Computed values

We ran SG4 on SrSeF₆ (space group C2/m, #12) and found that its average high-frequency dielectric constant is 2.227 and its orientationally averaged refractive index in the long-wavelength limit is 1.492.
When Ba3Sr3As2PBr3 (space group Cm) is calculated with PBEsol (remark: doubtful), the average high-frequency dielectric constant is 6.102 and the orientationally averaged refractive index in the long-wavelength limit is 2.470.
We ran PBEsol on WSc₅YO₁₂ (space group P1, #1) and found that its average high-frequency dielectric constant is 5.158 and its orientationally averaged refractive index in the long-wavelength limit is 2.271.
We ran PBEsol on PbSnSi₂O₈ (space group Cmmm, #65) (remark: doubtful) and found that its average high-frequency dielectric constant is 4.970 and its orientationally averaged refractive index in the long-wavelength limit is 2.229.
We ran PBEsol on Mg2CuInS4 (space group I-42m) (remark: doubtful) and found that its average high-frequency dielectric constant is 6.271 and its orientationally averaged refractive index in the long-wavelength limit is 2.504.
When SnSr₄Te₅ (space group I4/mmm, #139) (-1.5% uniaxial strain along [001]) is calculated with r2SCAN (remark: doubtful), the average high-frequency dielectric constant is 9.007 and the orientationally averaged refractive index in the long-wavelength limit is 3.001.
Experiment gives unstrained LaTaO4 (monoclinic P21/c) an electronic permittivity of 4.63 (ceramic, 300 K, infrared reflectivity fit). We ran r2SCAN+D3(BJ)-ATM on LaTaO4 (space group Cmc21) (-2.4% biaxial strain in the (010) plane) and found that its average high-frequency dielectric constant is 4.679 and its orientationally averaged refractive index in the long-wavelength limit is 2.163.
When PdRb₂F₃Br (space group Amm2, #38) is calculated with PBEsol, the average high-frequency dielectric constant is 2.805 and the orientationally averaged refractive index in the long-wavelength limit is 1.675.
When Cd₃Mg₂S₄Se (space group R3m, #160) is calculated with PBEsol (remark: doubtful), the average high-frequency dielectric constant is 5.567 and the orientationally averaged refractive index in the long-wavelength limit is 2.359.
When Cu2Al2SeSTe2 (space group C2) (-1.5% uniaxial strain along [010]) is calculated with PBEsol (remark: doubtful), the average high-frequency dielectric constant is 9.194 and the orientationally averaged refractive index in the long-wavelength limit is 3.032.
When ZnHOF (space group Cm, #8) is calculated with PBEsol, the average high-frequency dielectric constant is 2.804 and the orientationally averaged refractive index in the long-wavelength limit is 1.674.
When Sn₂BaTl₂Te₄ (space group C2/m, #12) (+3% uniaxial strain along [010]) is calculated with PBEsol (remark: doubtful), the average high-frequency dielectric constant is 17.99 and the orientationally averaged refractive index in the long-wavelength limit is 4.242.
We ran r2SCAN+D3(BJ) on ZrRb₂ClI₃Br₂ (space group Cm, #8) (+1% uniaxial strain along [001]) and found that its average high-frequency dielectric constant is 3.438 and its orientationally averaged refractive index in the long-wavelength limit is 1.854.
We ran r2SCAN on SnTi₂PbO₆ (space group R3m, #160) and found that its average high-frequency dielectric constant is 6.699 and its orientationally averaged refractive index in the long-wavelength limit is 2.588.
When NaSr2InI4Br2 (space group P1) is calculated with PBEsol, the average high-frequency dielectric constant is 3.764 and the orientationally averaged refractive index in the long-wavelength limit is 1.940.
When BiRb₃F₆ (space group R3, #146) is calculated with PBEsol, the average high-frequency dielectric constant is 2.237, the orientationally averaged refractive index in the long-wavelength limit is 1.496 and the birefringence Δn (ne − no) is -0.015.